Pb2FeNbO6 (Fm-3m) | MS1 (remark: not the ground state; doubtful: the cell isn't fully relaxed) | volume: 12 Å³/atom
CF-type monocalcium aluminate, under 8 GPa | r²SCAN | volume: 9 Å³/atom [experimental value: CaAl2O4 (P21/c) at ambient pressure: volume = 12.76 Å³/atom (diffraction)]
AgAlSiS4 (I-4) | MS0 | volume: 22 Å³/atom
Ge3Si4C3 (Cm) | r²SCAN | volume: 14 Å³/atom
Ti3MoCo2Si2Ge (Pm) | r²SCAN | volume: 14 Å³/atom
C20H10Br8O4 (P-1) | rVV10 | volume: 14 Å³/atom
sodium bromide (P63/mmc), under 3 GPa | PBEsol | volume: 28 Å³/atom [experimental value: NaBr (Fm-3m) at ambient pressure: volume = 26.65 Å³/atom (305 K, diffraction)]
MgTe (Fm-3m), -0.5% uniaxial strain along [001] | mBEEF | volume: 26 Å³/atom [experimental value: unstrained MgTe (P63mc): volume = 33.00 Å³/atom (diffraction)]
niobium diarsenide (C2/m), initial space group C2/m | LDA | volume: 17 Å³/atom [experimental value: volume = 18.01 Å³/atom (295 K, diffraction)]
K2ZnSe2 (Ibam) | HSE06 | volume: 30 Å³/atom
Ruddlesden-Popper strontium orthostannate (I4/mmm), ε_[110] = -1%, uniaxial | PBEsol | volume: 15 Å³/atom
Pt5SnP (P4/mmm) | r2SCAN+rVV10 | volume: 16 Å³/atom